First-principles data

formula; space group; theory; result; measured
monoclinic Cu5Zn2; C2/c; DFT-r2SCAN; "mean Bader atomic volume of copper 12.0 Å3; mean Bader atomic volume of zinc 11.9 Å3"; -
trigonal dicesium oxide; P-3m1; r2SCAN+rVV10; "DOS effective mass md* of the conduction band 0.39 m_0; conduction band effective density of states Nc at 300 K 6.1e+18 cm⁻³; energy offset of the second conduction band from the first 2.11 eV; hole effective mass 1.8 m_0; hole DOS mass mdh 5.6 m_0; hole effective density of states (Nv) at 300 K 3.4e+20 cm⁻³"; -
monoclinic CoGeLi2S4; Pc; DFT-r2SCAN; effective mass of electrons 2.90 m_0; -
monoclinic ruthenia; P21/c; DFT-r2SCAN; "shear modulus 128 GPa; modulus of elasticity in tension 328 GPa; transverse contraction ratio 0.29; volumetric mass density 7.24 g/cm³; bulk modulus 251 GPa; universal elastic anisotropy index 0.87"; "RuO2 (phase not stated): bulk modulus = 270 GPa (isothermal); RuO2 (tetragonal, P42/mnm): density = 6970 kg/m³ (298 K)"
hexagonal CdP2Rb2Zn; P-6m2; r2SCAN+rVV10; "nearest-neighbour Cd–P distance 2.46 Å; nearest-neighbour Zn–P distance 2.46 Å; nearest-neighbour Rb–Zn distance 3.60 Å"; -
TaTcIrAl; F-43m; DFT-HSE06; theoretical band gap 0.31 eV; -
Ta(O2)F5; Imm2; r2SCAN+rVV10; "O–O nearest-neighbor distance 1.21 Å; nearest-neighbour Ta–F distance 1.86 Å"; -
YCo4Al; F-43m; DFT-r2SCAN; "saturation magnetization 0.85 T; spin polarisation at the Fermi level -70 %"; YCo4Al (alloy, P6/mmm): saturation moment per atom = 0.7 μB (4 K, magnetisation to 9 T)
AgBS2O8; P4/ncc; DFT-r2SCAN; "elastic modulus c11 51.2 GPa; elastic modulus c12 36.4 GPa; elastic modulus c13 20.1 GPa; elastic modulus c33 108 GPa; elastic modulus c44 6.4 GPa; elastic modulus c66 26.0 GPa"; -
orthorhombic Cu2GaS3; Imm2; DFT-r2SCAN; "nearest-neighbour Cu–S distance 2.25 Å; nearest-neighbour Ga–S distance 2.27 Å"; -
cubic AlFeOsTa; F-43m; DFT-r2SCAN; formation enthalpy -0.46 eV atom⁻¹; -
monoclinic Na2Pb3Se6Th; C2/m; r2SCAN+rVV10 shifted to the HSE06 gap; "refractive index extrapolated to infinite wavelength 2.89; high-frequency dielectric constant 8.36; n at 589 nm 3.24; birefringence in the long-wavelength limit 0.118; double refraction for 589 nm light 0.179; threshold energy for direct absorption of 1 per micrometer 2.72 eV"; -